{"compound": "cadmium sulfite", "space_group": "P2_1/m", "method": "LDA", "remark": "doubtful: it includes the strain energy of another functional's geometry", "formation energy from the elements [eV per atom]": -1.50}
{"compound": "ordered Cd0.5Zn0.5Se", "space_group": "R-3m", "method": "PBE", "remark": "doubtful: it includes the strain energy of another functional's geometry", "formation energy from the elements [eV per atom]": -0.42}
{"compound": "CoSi2", "space_group": "P6/mmm", "method": "SCAN", "remark": "doubtful: it includes the strain energy of another functional's geometry", "formation energy from the elements [eV per atom]": 0.50, "lab value": "CoSi2 (Fm-3m): formation enthalpy -0.341 eV/atom (powder, 298 K, Knudsen effusion mass spectrometry)"}
{"compound": "Cd2HfPbO6", "space_group": "I4/m", "method": "vdW-DF-cx", "remark": "doubtful: it includes the strain energy of another functional's geometry", "formation energy from the elements [eV per atom]": -1.74}
{"compound": "Hf3Si3N8", "space_group": "R3", "method": "LDA", "remark": "doubtful: it includes the strain energy of another functional's geometry", "formation energy from the elements [eV per atom]": -1.44}
{"compound": "ZrMoS2", "space_group": "Pmm2", "method": "MACE-MPA-0 (machine-learned potential)", "formation energy from the elements [eV per atom]": -0.92}
{"compound": "BaNbIr6Si4", "space_group": "P6/mmm", "method": "LDA", "remark": "doubtful: it includes the strain energy of another functional's geometry", "formation energy from the elements [eV per atom]": -0.43}
{"compound": "ordered Hf0.5Ti0.5Si0.75Ge0.25", "space_group": "Pm", "method": "PBE", "remark": "doubtful: it includes the strain energy of another functional's geometry", "formation energy from the elements [eV per atom]": -0.70}
{"compound": "Ag6CTe", "space_group": "P-6m2", "method": "PET-OMat-S (machine-learned potential)", "formation energy from the elements [eV per atom]": 0.67}
{"compound": "rocksalt titanium nitride", "space_group": "Fm-3m", "method": "PBEsol", "formation energy from the elements [eV per atom]": -1.96, "lab value": "formation enthalpy -1.75 eV/atom (rock-salt (B1), 293 K)"}
{"compound": "LaHfNO2", "space_group": "Pmma", "method": "SevenNet-l3i5 (machine-learned potential)", "formation energy from the elements [eV per atom]": -2.75}
{"compound": "ordered In0.5Ga0.5S0.125Se0.875", "space_group": "Pm", "method": "r2SCAN+D3(BJ)", "remark": "doubtful: it includes the strain energy of another functional's geometry", "formation energy from the elements [eV per atom]": -0.67}
{"compound": "CsPtGe3", "space_group": "I4mm", "method": "r2SCAN", "remark": "doubtful: it includes the strain energy of another functional's geometry", "formation energy from the elements [eV per atom]": -0.14}
{"compound": "Ir4GeSi3", "space_group": "Pmc21", "method": "SevenNet-0 (machine-learned potential)", "formation energy from the elements [eV per atom]": -0.62}
{"compound": "ordered Zr0.5Hf0.5Si0.5Ge0.5", "space_group": "Pmm2", "method": "BLYP", "remark": "doubtful: it includes the strain energy of another functional's geometry", "formation energy from the elements [eV per atom]": -0.30}
{"compound": "MnCoNi6", "space_group": "P4/mmm", "method": "PBE", "formation energy from the elements [eV per atom]": -0.05}
{"compound": "SrRuS3", "space_group": "Imma", "method": "MACE-MPA-0 (machine-learned potential)", "remark": "doubtful: it relaxed to a cell whose proportions differ from the given one's by over 8%", "formation energy from the elements [eV per atom]": -0.78}
{"compound": "HfVO4", "space_group": "P2_12_12", "method": "PBEsol", "formation energy from the elements [eV per atom]": -3.00}
{"compound": "LiAgCSe3", "space_group": "Cc", "method": "PBEsol", "formation energy from the elements [eV per atom]": 0.01}
{"compound": "Ba2LaTaO6", "space_group": "P4/mmm", "method": "r2SCAN", "remark": "doubtful: it includes the strain energy of another functional's geometry", "formation energy from the elements [eV per atom]": -3.12}
{"compound": "WO3", "space_group": "P4/nmm", "method": "PBEsol", "formation energy from the elements [eV per atom]": -2.21, "lab value": "WO3 (P21/c): formation enthalpy -842.9 kJ/mol"}
{"compound": "CoFe", "space_group": "Pm-3m", "method": "r2SCAN", "remark": "doubtful: it includes the strain energy of another functional's geometry", "formation energy from the elements [eV per atom]": -0.21}
{"compound": "ordered PbZr0.5Ti0.5O3", "space_group": "I4mm", "method": "PBEsol", "formation energy from the elements [eV per atom]": -2.49}
{"compound": "silver tetrafluoroaurate", "space_group": "I4/mcm", "method": "SevenNet-l3i5 (machine-learned potential)", "formation energy from the elements [eV per atom]": -1.16}
{"compound": "In3Al2N5", "space_group": "Imm2", "method": "LDA", "remark": "doubtful: it includes the strain energy of another functional's geometry", "formation energy from the elements [eV per atom]": -0.76}
{"compound": "Nb3MoS8", "space_group": "R3m", "method": "TPSS", "remark": "doubtful: it includes the strain energy of another functional's geometry", "formation energy from the elements [eV per atom]": -0.95}
{"compound": "Pb2SbVO6", "space_group": "Pmm2", "method": "PBEsol", "formation energy from the elements [eV per atom]": -1.60}
{"compound": "ordered GaTe0.25Se0.25S0.5", "space_group": "Pm", "method": "LDA", "formation energy from the elements [eV per atom]": -0.49}
{"compound": "NaTaOH3", "space_group": "P-1", "method": "PBE", "formation energy from the elements [eV per atom]": -0.65}
{"compound": "Cs2PbPBr", "space_group": "Cmmm", "method": "SCAN", "formation energy from the elements [eV per atom]": -0.73}
{"compound": "gallium telluride", "system": "2D sheet", "method": "PBEsol", "formation energy from the elements [eV per atom]": -0.29}
{"compound": "AlIn5P6", "space_group": "Cm", "method": "AM05", "remark": "doubtful: it includes the strain energy of another functional's geometry", "formation energy from the elements [eV per atom]": -0.26}